Calculated properties

Formula; Symmetry; System; Functional; Remark; Result; observed
zinc tetracyanoborate; P-3m1; -; DD-r2SCANH; -; computed band gap Eg 9.56 eV; -
GaAl4N2P3; I-4m2; uniaxial strain ∥ [001]: +1%; GGA-PBEsol; -; V/N 15.7 Å³/atom; -
CH4N2O; Pnma; -; CHGNet 0.3.0+D3(BJ) (machine-learned potential); -; V/N 7.9 Å³/atom; -
C6H13ClN2; Cmc21; -; r2SCAN+D3(BJ); doubtful: two programs disagree under rVV10; a-axis length 7.086 Å; a = 7.368, b = 10.076, c = 10.227 Å (295 K, diffraction, on the paper's own axes)
fluorite-type silicon dioxide; Fm-3m; -; BKS (force field); -; energy relative to the Pa-3 phase 388.8 meV/atom; -
In2CuSn; Fm-3m; pressure: 4 GPa; rSCAN; doubtful; average electron speed at the Fermi level 8.710 10⁵ m/s; -
manganese(II) sulfide; P6_3/mmc; -; GGA-PBEsol; not the ground state; net spin moment 1.00 μB per atom; -
TiNiGe half-Heusler; -; -; SevenNet-l3i5 (machine-learned potential); -; formation enthalpy -0.71 eV atom⁻¹; -
In4N2PAs; Cm; -; HSE06; -; computed band gap Eg 0.00 eV; -
CmS2; P2_1/m; uniaxial [001] strain of +1.6%, laterally clamped; GGA-PBEsol; -; net spin moment 0.00 μB per atom; -
Gd2NiAl4Si2; I4/mmm; -; PBEsol+SOC; -; "electronic density of states near the Fermi level (within about 0.2 eV) 0.410 states/eV per atom; max. atomic spin moment ms 6.754 μB; maximum absolute m_orb over all atomic sites 0.062 μB"; -
Ce3Co2Zn2; C2/m; pressure: 9 GPa; PET-OMat-S (machine-learned potential); -; V/N 18.0 Å³/atom; -